Calculated properties

cubic ReMgPb2O6 in No. 225; r²SCAN; largest atomic moment: 0.48 μB; magnetisation: 0.09 T; size of the spin polarisation at Fermi level: 96 %; lead of parallel spins over the best other order: 9 meV per magnetic atom
Rb4MgBr6 in R-3c; r2SCAN+rVV10; energy of formation: -1.93 eV per atom
orthorhombic InSbSe3 in No. 62, vanadium at the In position; the study of a defect in HSE06 (with r2SCAN's lattice and size correction); defect's donor level by HSE06, below the conduction-band bottom: 1.62 eV; defect's acceptor level by HSE06, above the valence-band top: 1.18 eV; defect's deepest level by HSE06, from the nearer band edge: 0.55 eV
CuAu6In2 in P42/mnm, (100) surface; r²SCAN; work function: 4.62 eV
cubic Ru4VSi3 in No. 229; r²SCAN; energy of formation: -0.64 eV per atom
monoclinic Cd11GaC12N24 in No. 12; B3LYP; energy of formation: 0.12 eV per atom
perovskite InLaO3, Zn interstitial defect (Zn_i); r²SCAN (remark: with the framework broken); binding energy of one added Zn atom: -4.45 eV
orthorhombic Nb2CaO6 in No. 60; r2SCAN+rVV10; volume: 12.4 Å³ per atom [lab value: volume = 12.41 Å³/atom (diffraction)]
orthorhombic NiMgSc in No. 63; r²SCAN; volume: 18.6 Å³ per atom
tetragonal TiZrAs in No. 139, (0 0 1) face; RPA, on RPBE's structures; adsorption energy of CO in the RPA: -1.11 eV
spinel Al2CdSe4; HSE06; calculated band gap: 2.39 eV [lab value: Al2CdSe4 (I-4): band gap = 3.08 eV (13 K, optical energy gap)]
tetragonal NiPrB4 in No. 139, (1 1 1) face; r²SCAN; adsorption energy of whole H2S in r2SCAN: -0.65 eV
orthorhombic La2Te2S in No. 62; r2SCAN+rVV10; volume: 30.7 Å³ per atom
AgC2S2O6F6 in P-1; r2SCAN+rVV10; bulk modulus: 17 GPa
orthorhombic AlTiSi in No. 63, (0 1 0) face; RPBE (remark: on (010), next to Si and Ti); barrier to splitting adsorbed N2 in RPBE: 1.82 eV; barrier to splitting gaseous N2 in RPBE: 1.47 eV; transition-state energy for splitting N2 in RPBE: 1.474 eV
cubic Zn3Ta in No. 221, (2 2 1) face; r²SCAN; work function: 4.25 eV
CdO in Fm-3m, interstitial Mn; r²SCAN; binding energy of one added Mn atom: -1.83 eV; volume that one added Mn atom takes up: 27.2 Å³; change of the cell's net moment with one Mn atom added: 5.03 μB
cubic Zn3HgSe4 in No. 215, (3 1 0) face; LDA (remark: perhaps lowered by a distortion); surface energy: 0.54 J/m²
monoclinic AlYSe3 in No. 14; r²SCAN; shear modulus: 20 GPa; Young's modulus: 52 GPa
orthorhombic Pd2TmSi in No. 62, (1 0 1) face; r²SCAN; work function: 3.29 eV
Zr6C3O2 in C2/m; r²SCAN; bulk modulus: 192 GPa
monoclinic Zn2MgTe3 in No. 9; r2SCAN+rVV10; share of the equilibrium shape on its main form of face: 33 %; sphericity of the equilibrium shape: 0.90
monoclinic FeAsSe in No. 14, Co at the Fe position (CoFe); r2SCAN, against HSE06's band edges; dopant donor level below the conduction-band bottom: 0.41 eV; defect's deepest level, from the nearer band edge: 0.68 eV; defect's acceptor level, above the valence-band top: 1.32 eV
tetragonal SnY5Te4 in No. 87; r²SCAN; bulk modulus: 63 GPa